Computed values

Crystal	Symmetry	Case	Method	Atomic volume [Å^3/atom]	lab value
HfPS	P4/nmm	-	optB86b-vdW	16.5	-
Pd3Si	C2/m	-	r2SCAN meta-GGA	14.5	-
hexagonal Cu<sub>3</sub>Pd	P6<sub>3</sub>/mmc	-	HSEsol	12.3	Cu3Pd (P4/mmm): volume 12.50 Å³/atom (diffraction)
zinc-blende AlP	F-43m	+3% biaxial strain in the (111) plane	DFT (PBEsol)	21.4	-
anti-NiAs-type niobium nitride	-	-	PET-OMAD-S (machine-learned potential)	10.4	volume 10.55 Å³/atom (diffraction)
Co4HfNbSi4	Cmmm	+0.8% uniaxial strain along [100]	r2SCAN meta-GGA	12.9	-
rhombohedral Cl<sub>6</sub>InLi<sub>2</sub>Na	R3	-1.6% biaxial strain parallel to (10-10)	CAM-B3LYP	21.9	-
tetragonal Bi<sub>2</sub>OS<sub>2</sub>	P4/nmm	+3% biaxial strain parallel to (001)	vdW-DF-C09	22.6	-